According to PBEsol, ScTiCu in Cmmm, no. 65 has a polycrystalline longitudinal sound velocity of 5.478 km s⁻¹, a speed of sound (shear waves, polycrystal) of 2.837 km s⁻¹ and a θD^el of 370.1 K.
At the PBEsol level, AgBi2S3Cl in P21/m, no. 11 shows a V/N of 23 Å3/atom. Experimentally, it has a volume of 23.39 Å³/atom (diffraction).
According to HSE06+D3(BJ), C6H14O5 in C2, no. 5 (remark: without LO-TO splitting) has a highest Γ-point phonon frequency of 3495 cm^-1.
According to MACE-MPA-0 (machine-learned potential), Fe6In2N in Fm-3m has a bulk elastic modulus of 161 GPa.
At the HSE06+D3(BJ) level, C6H16O14 in P-1 (-1.5% biaxial strain in the (001) plane) shows a computed min. direct gap of 7.064 eV and a hole conductivity effective mass (directional harmonic mean) of 1.702 m₀.
At the PBEsol level, FePdS2 in P-6m2, no. 187 (under uniaxial strain of -3% in the [0001] direction) (remark: doubtful) shows an electronic DOS in a window of about ±0.2 eV centered on the Fermi energy of 0.818 states/eV per atom, a mean Fermi velocity ⟨vF⟩ of 2.957 10⁵ m/s, a maximum local spin moment of 0.003 μ_B, a ΔE vs. the undeformed cell of 14.95 meV atom⁻¹, a longitudinal stress in uniaxial tension (+) or compression (−) of -11.34 GPa and a spin polarization near EF of -24.81 %.
According to MACE-MPA-0 (machine-learned potential), V2WSi6 in C222, no. 21 (under uniaxial strain of -1% in the [001] direction) has a ΔE vs. the undeformed cell of 1.722 meV atom⁻¹ and a longitudinal stress in uniaxial tension (+) or compression (−) of -4.333 GPa.
According to rev-vdW-DF2, Pt3PdSe8 in R-3m, no. 166 (strained +1.8% in shear between [11-20] and [0001]) has a computed bandgap of 0.0 eV.